Computed values

Ba2IrAgC (P4/mmm), neutral Ir vacancy, 30-atom cell, from the pure elements by r2SCAN → energy of formation 3.4 eV
dysprosium orthovanadate (I4_1/amd) by SevenNet-0 (machine-learned potential) → V/N 14 Å3/atom [experimental value: volume = 13.34 Å³/atom (diffraction)]
KZnP (P-6m2), Hg_Zn, 7.14% Hg doping by HSE06 → calculated max. energy gap near EF 1.399 eV, calculated HOMO-LUMO gap 1.399 eV
Sc3Ni3LiZn2Al3 (Imm2) by r2SCAN → transverse acoustic velocity vT in polycrystalline form 3.284 km s⁻¹, Debye temperature (elastic) 446.8 K
FeCo3 (R-3m), (11-20)-oriented surface, 7.4 Å thick film by PBEsol → avg. NN distance rNN 2.367 Å, slab thickness between the outermost nuclei 6.233 Å, minimum nearest-neighbour distance 2.324 Å
PdAu (C2/m), Au_Pd[0], gold-rich, 36 atoms/cell by HSE06 (remark: doubtful: it includes the strain energy of another functional's geometry) → energy of formation -0.2 eV
W8Ge2GaSi13 (Cm), middle pair by r²SCAN+SOC (remark: doubtful: it includes the strain energy of another functional's geometry) → pair interaction energy (negative = attractive) 0.249 eV
Nb4Au (C2/m), (001)-oriented surface, 16.2 Å thick film by HSE06 → calculated band gap 0.0 eV
Mo3Pt2Cu3 (P-4m2), V_Cu[0] (next to 4 Cu, 4 Mo and 4 Pt), calculated in a cell of 32 atoms by PBEsol → mean density of states in a window of roughly ±0.4 eV centred on EF 0.702 states/eV per atom
gamma-trisilicon tetranitride, Pt_Si (6-fold site), 16.7% Pt doping by r²SCAN+D3(BJ)-ATM → calculated max. energy gap near EF 2.562 eV, calculated HOMO-LUMO gap 2.562 eV [experimental value: undoped Si3N4 (Fd-3m): band gap = 4.85 eV (powder, soft X-ray emission and absorption)]
Ti6Co5Cu (Immm), (001)-oriented surface, 12.5 Å thick film by r2SCAN (remark: doubtful) → mean density of states in a window of roughly ±0.2 eV centred on EF 0.649 states/eV per atom, degree of spin polarisation around EF 18.26 %, maximum local spin moment 1.421 Bohr magnetons
Pb4SSe2Te (R3m), (11-20)-oriented surface, 8.7 Å thick film by HSE06 → calculated band gap 1.7 eV